Formula  Symmetry  System  Method  EA [eV]  measured
ordered Mg<sub>0.5</sub>Zn<sub>0.5</sub>O(11-20) surface  R-3m  9.0 Å thick film  PBEsol  3.70  -
MgSiO3  -  (001) film, about 7 Å thick, with Se for the outermost O  vdW-DF-C09  4.02  -
CuPt-ordered GaAlAs2  R3m  (11-20) surface, 8.1 Å film  PBE+D3(BJ)  4.04  -
α-MoTe<sub>2</sub>  -  isolated sheet, 3 ML  rev-vdW-DF2  4.14  MoTe2 (P63/mmc): electron affinity = 4.14 eV (film, 5.6 nm, UPS valence edge combined with the Tauc gap)